According to HSE06 hybrid DFT, hexagonal barium sulphide (P6_3/mmc) (started as NiAs type) has a calculated band gap of 3.24 eV. In experiments on BaS (Fm-3m), the band gap is 3.81 eV (an indirect gap, at an unstated temperature).

At the DFT (PBE) level, tetragonal HfZr2Ti2N5 (I4/mmm) (+1.2% biaxial strain in the (110) plane) shows a cell volume per atom of 11.4 A^3/atom.

According to DFT (PBE), GeTiO4 (P-421m) (on the lattice of HfTiO4) has a calculated minimum vertical band gap of 1.225 eV.

At the DFT (PBE) level, orthorhombic Fe3Ni2 (Immm) shows a cell volume per atom of 11.5 A^3/atom.

According to DFT (PBE), monoclinic CaMgOS (Cm) (remark: doubtful: it includes the strain energy of another functional's geometry) has an E_f of -2.14 eV/atom.

According to LAK, tetragonal scandium arsenate (I-4m2) (on the lattice of ScSbO4) has a calculated band gap of 4.85 eV.

At the r2SCAN meta-GGA level, monoclinic HfNb2TiC4 (C2/m) shows a cell volume per atom of 11.3 A^3/atom.

According to rev-vdW-DF2, Ti2PtS2Se4 (P3m1) (on the lattice of Sn2PtS2Se4) has an average nearest-neighbor distance of 2.549 Å and an average nearest-neighbor distance at the 6-coordinate Ti site of 2.593 Å.

According to DFT (PBEsol), rhombohedral ScInGa2O6 (R3) (+2% uniaxial strain along [1-100]) has a cell volume per atom of 10.9 A^3/atom.

According to DFT (PBEsol), monoclinic In2GaSb3N6 (Cm) (remark: doubtful) has an electron effective mass m* of 0.79 m_0.

According to DFT-LDA, orthorhombic chromium(VI) oxide (Ama2) (+1% uniaxial strain along [100]) (remark: doubtful) has an electron effective mass m* of 7.30 m_0.

According to PET-MAD-S 1.6+D3(BJ) (machine-learned potential), cubic GeC7 (P-43m) (+1% biaxial strain in the (001) plane) has an E(ε) − E(0) of 3.519 meV atom⁻¹ and a half-trace of the in-plane stress tensor (compression negative) of 7.851 GPa.